{"compound": "Ag2B3", "space_group": "P63/mmc", "method": "PET-OMat-S (machine-learned potential)", "volume [Å³ per atom]": 11.8}
{"compound": "GaAlNP", "space_group": "R3m", "system": "at 8 GPa", "method": "PET-MAD-S 1.6 (machine-learned potential)", "volume [Å³ per atom]": 14.5}
{"compound": "cubic NiFe", "space_group": "Pm-3m", "system": "at 5 GPa", "experimental value": "NiFe (P4/mmm) at ambient pressure: volume = 11.49 Å³/atom (diffraction)", "method": "LAK", "volume [Å³ per atom]": 11.8}
{"compound": "GeSiCSn", "space_group": "Cm", "system": "at 5 GPa", "method": "PET-MAD-S 1.6 (machine-learned potential)", "volume [Å³ per atom]": 17.1}
{"compound": "HfSi2N4", "space_group": "R3m", "method": "GFN1-xTB (tight binding)", "volume [Å³ per atom]": 10.1}
{"compound": "tetragonal CuZn2ScS4", "space_group": "I-42m", "method": "DFT (PBEsol)", "volume [Å³ per atom]": 19.8}
{"compound": "orthorhombic ordered Hf0.25Zr0.25Ti0.5N", "space_group": "Pmmm", "system": "-0.8% isotropic strain within the (010) plane", "method": "DFT (PBEsol)", "volume [Å³ per atom]": 10.5}
{"compound": "orthorhombic GaAl2As3", "space_group": "Imm2", "method": "DFT-LDA", "volume [Å³ per atom]": 22.4}
{"compound": "orthorhombic Co2SbVO6", "space_group": "Cmcm", "method": "PBE+U", "volume [Å³ per atom]": 13.8}
{"compound": "antiperovskite Lu3InN", "space_group": "Pm-3m", "experimental value": "volume = 20.39 Å³/atom (diffraction)", "method": "DFT (PBE)", "volume [Å³ per atom]": 20.7}
{"compound": "WSnO4", "space_group": "Pnna", "experimental value": "volume = 13.65 Å³/atom (diffraction)", "method": "PET-OMAD-S (machine-learned potential)", "volume [Å³ per atom]": 13.6}
{"compound": "orthorhombic ordered Hf0.75Ti0.25N", "space_group": "Pmm2", "system": "under uniaxial strain of -0.75% in the [001] direction", "method": "r2SCAN meta-GGA", "volume [Å³ per atom]": 11.0}
{"compound": "rhombohedral Al2NP", "space_group": "R3m", "method": "DFT (PBEsol)", "volume [Å³ per atom]": 14.9}
{"compound": "tetragonal TaWTe8", "space_group": "P422", "method": "DFT-LDA", "volume [Å³ per atom]": 28.0}
{"compound": "γ-YPS", "system": "-0.75% isotropic strain within the (001) plane", "experimental value": "unstrained Y2Si2O7 (C2/m): volume = 12.92 Å³/atom (280 K, diffraction)", "method": "DFT (PBEsol)", "volume [Å³ per atom]": 12.7}
{"compound": "tetragonal ordered CdTe0.5S0.5", "space_group": "P-4m2", "method": "DFT (PBE)", "volume [Å³ per atom]": 31.0}
{"compound": "PbFCl-type samarium oxide chloride", "system": "+0.8% isotropic strain within the (110) plane", "experimental value": "unstrained SmOCl (P4/nmm): volume = 17.76 Å³/atom (diffraction)", "method": "DFT (PBEsol)", "volume [Å³ per atom]": 17.3}
{"compound": "rhombohedral TiCrN2", "space_group": "R-3m", "system": "at 1.5 GPa", "method": "DFT (PBEsol)", "volume [Å³ per atom]": 8.8}
{"compound": "trigonal ordered In0.5Al0.5N", "space_group": "P3m1", "method": "AM05", "volume [Å³ per atom]": 13.1}
{"compound": "tetragonal TaVSe5", "space_group": "I4mm", "system": "at 1.5 GPa", "method": "SevenNet-l3i5 (machine-learned potential)", "remark": "doubtful: it relaxed to a cell whose proportions differ from the given one's by over 8%", "volume [Å³ per atom]": 38.3}
{"compound": "trigonal Hf2ZrNb3N6", "space_group": "P3m1", "system": "+2% isotropic strain within the (0001) plane", "method": "DFT-LDA", "volume [Å³ per atom]": 11.0}
{"compound": "Al4PAs2Sb", "space_group": "Aem2", "method": "GFN1-xTB (tight binding)", "volume [Å³ per atom]": 22.3}
{"compound": "AlN", "space_group": "P63/mmc", "experimental value": "AlN (P63mc): volume = 10.43 Å³/atom (diffraction)", "method": "PET-MAD-S 1.6 (machine-learned potential)", "volume [Å³ per atom]": 8.4}
{"compound": "tetragonal TiWO5", "space_group": "I4mm", "system": "at 12 GPa", "method": "r2SCAN meta-GGA", "volume [Å³ per atom]": 15.9}